DFT results

| compound | space group | system | experiment | theory | remark | volume [Å³/atom] |
|---|---|---|---|---|---|---|
| HfVSi2 (hafnium vanadium silicide) | Pmmm | - | - | DFT-r2SCAN | - | 15.1 |
| intermetallic AlAg | Pm-3m | - | AlAg (R-3m): volume = 17.18 Å³/atom (diffraction) | DFT-PBE | - | 16.9 |
| MnTe | Cmcm | +1.5% biaxial strain in the (001) plane | unstrained MnTe (P63/mmc): volume = 24.89 Å³/atom (diffraction) | CHGNet 0.3.0 (machine-learned potential) | doubtful | 23.0 |
| Fe3Cu3Se4 | Cm | - | - | PET-OMat-S (machine-learned potential) | - | 17.9 |